Crystal; Space group; Method; E_f [eV/atom]; lab value
Cu4Al4TeS7; Pm; SCAN; -0.8; -
Mg4ZnSe5; R3m; r²SCAN+rVV10; -1.3; -
NdZnSbO; P4/nmm; hybrid DFT (HSE06); -1.8; -
Ca3Gd9Al13Si7O44N4; C2; DFT (r2SCAN); -3.2; -
BiMg2VO6; Cmcm; r²SCAN+rVV10; -2.5; -
ScGaS3; Pnma; r²SCAN+rVV10; -1.5; -
Ga4AsPS3; Pca21; r²SCAN+rVV10; -0.6; -
NaLiSn2N2; Pmn21; r²SCAN+rVV10; -0.3; -
hafnium tritelluride; P21/m; r²SCAN+D4; -0.7; -
Y3InSbAsTe2; R3m; DFT (r2SCAN); -1.4; -
TiNiB2; Cmcm; DFT (r2SCAN); -0.8; -
γ-tellurium dioxide; P212121; DFT (r2SCAN); -1.1; TeO2 (P41212): formation enthalpy = -323.3 kJ/mol (298 K, Barin thermochemical tables)
Ti2InAs2O; I4/mcm; DFT (r2SCAN); -1.2; -
BiRhTi4Sn14O40; P-1; r²SCANh; -2.0; -
Sr3Mg2As2Te2; R-3m; r²SCAN+rVV10; -1.5; -
eringaite (calcium scandium silicate); -; DFT (r2SCAN); -3.5; -
LiMg2Hf2TaN6; Fddd; DFT (r2SCAN); -1.5; -
CsFe6Co14As6; P-3m1; DFT (r2SCAN); -0.1; -
GaSnSbO6; P42nm; DFT (LDA); -1.9; -
Li11CuMo6O24; P1; hybrid DFT (HSE06); -2.1; -
LiYZr15O30; P1; DFT (r2SCAN); -3.6; -
Y4Ir3TaO14; R-3m; DFT (r2SCAN); -2.6; -
Ca2NiSi3; P6/mmm; DFT (r2SCAN); -0.6; -
MnIr2; I4/mmm; DFT (r2SCAN); -0.3; -
ZrTaBe2Si2; P-3m1; DFT (r2SCAN); -0.5; -
RbLiO; Cmce; r²SCAN+rVV10; -1.6; -
4H-silicon carbide; P63mc; r²SCAN+rVV10; -0.3; formation enthalpy = -66.6 kJ/mol (4H)
V3Au; P4/nmm; DFT (r2SCAN); -0.1; -
Ba4As2Te; Pnma; r²SCAN+rVV10; -1.6; -
Ni2VPb; Pmm2; DFT (r2SCAN); 0.0; -
Rb2CdO2; P2/c; DFT (r2SCAN); -1.2; -
BiSbSe2S2; Cmc21; r²SCAN+rVV10; -0.3; -